DFT results

Experiment gives MgNi3C (Pm-3m) a band gap of 0 eV (a metal, no gap).
Task: estimate the DFT-r2SCAN result for MgNi3C [Pm-3m].
Answer: computed band gap E_g 0.00 eV

Task: estimate the DFT-r2SCAN result for KLiS (potassium lithium sulfide) [P4/nmm, tetragonal].
Answer: computed band gap E_g 3.75 eV

Q: What does DFT-PBE give for Li2AgPb [Fm-3m]?
A: The computed band gap E_g is 0.00 eV.

Task: estimate the DFT-r2SCAN result for intermetallic Lu3MgRu2 [P4/mmm, tetragonal].
Answer: computed band gap E_g 0.00 eV

Q: What does DFT-HSE06 give for BrCl [C2/m]?
A: The computed band gap E_g is 2.78 eV.

Q: What does DFT-HSE06 give for Ca6Ge2S5Se3 [R3m, rhombohedral]?
A: The computed band gap E_g is 1.44 eV.

Task: estimate the DFT-r2SCAN result for InHfS2 (indium hafnium sulfide) [R-3m, rhombohedral].
Answer: computed band gap E_g 0.00 eV

Q: What does DFT-HSE06 give for BrInSeSn [P4/nmm, tetragonal]?
A: The computed band gap E_g is 1.14 eV.

Q: What does DFT-HSE06 give for Na3YF6 (sodium yttrium fluoride) [Pna21, orthorhombic]?
A: The computed band gap E_g is 8.47 eV.

Task: estimate the DD-r2SCANH with spin-orbit coupling result for AgCl5Cs2Ge [Ima2, orthorhombic].
Answer: computed band gap E_g 5.18 eV

Task: estimate the DFT-r2SCAN result for intermetallic Mg2Ni3Sn2 [R3m, rhombohedral].
Answer: computed band gap E_g 0.00 eV

Q: What does DFT (LDA) give for Sc2Au [I4/mmm]?
A: The computed band gap E_g is 0.00 eV.

Q: What does DD-r2SCANH with spin-orbit coupling give for AcBO3 [P21/m]?
A: The computed band gap E_g is 7.64 eV.

Task: estimate the DFT-HSE06 result for Hg3SnF6 (mercury tin fluoride) [C2/m, monoclinic].
Answer: computed band gap E_g 2.69 eV

Q: What does DFT-HSE06 give for LaYBr6 [R3]?
A: The computed band gap E_g is 5.01 eV.

In experiments on B2O3 (amorphous), the optical gap is 7.2 eV.
Q: What does DFT-HSE06 give for B2O3-II?
A: The computed band gap E_g is 10.64 eV.

Task: estimate the DFT-HSE06 result for Y2WO6 (yttrium tungsten oxide) [P212121, orthorhombic].
Answer: computed band gap E_g 5.01 eV

Task: estimate the DFT-r2SCAN result for As5Sb3Si4Zn4 [P1, triclinic].
Answer: computed band gap E_g 0.85 eV

Task: estimate the DFT-r2SCAN result for Tl3BaInI6 (thallium barium indium iodide) [I4mm, tetragonal].
Answer: computed band gap E_g 2.25 eV

In experiments on CdO6Sb2 (P-31m), the optical gap is 3.48 eV (at an unstated temperature, from a diffuse-reflectance Tauc plot, on a powder).
Task: estimate the GW (G0W0@r2SCAN) result for CdO6Sb2 [P-31m, trigonal] (start: r²SCAN).
Answer: computed band gap E_g 4.05 eV

Task: estimate the DFT-HSE06 result for PbGeSe2 [R-3m].
Answer: computed band gap E_g 0.41 eV

In the lab, MoAl3 (phase not stated) shows a band gap of 0 eV (metallic, no gap).
Q: What does DFT-r2SCAN give for intermetallic MoAl3 [Immm, orthorhombic]?
A: The computed band gap E_g is 0.00 eV.

When Ni3P (I-4) is measured, the band gap is 0 eV (a metal, no gap).
Q: What does DFT-r2SCAN give for tetragonal Ni3P?
A: The computed band gap E_g is 0.00 eV.

Q: What does r2SCAN+D4 give for ClGaTe [Pnnm, orthorhombic]?
A: The computed band gap E_g is 2.57 eV.

In experiments on Cu2S4W (I-42m), the band gap is 2.1 eV (powder, diffuse reflectance).
Task: estimate the HSE06+D3 result for I-Cu2S4W.
Answer: computed band gap E_g 2.27 eV

Task: estimate the DFT-PBEsol result for Cl2InNNb2 [P-3m1, trigonal].
Answer: computed band gap E_g 0.00 eV

Q: What does DFT-r2SCAN give for RhIrO4 [I41md]?
A: The computed band gap E_g is 0.00 eV.

Task: estimate the DFT-r2SCAN result for intermetallic KNiIn8 [Fm-3m, cubic].
Answer: computed band gap E_g 0.00 eV

Task: estimate the DFT-HSE06 result for MgWP2 (magnesium tungsten phosphide) [R-3m, rhombohedral].
Answer: computed band gap E_g 0.33 eV

Q: What does DD-r2SCANH with spin-orbit coupling give for Sr3BiBr3 (strontium bismuth bromide) [Pm-3m, cubic]?
A: The computed band gap E_g is 2.41 eV.

Task: estimate the DFT-HSE06 result for PbBi2Ta2O9 (lead bismuth tantalum oxide) [I4/mmm, tetragonal].
Answer: computed band gap E_g 2.92 eV

Q: What does DFT-HSE06 give for Bi2ThO3S2 [P4/nmm]?
A: The computed band gap E_g is 1.30 eV.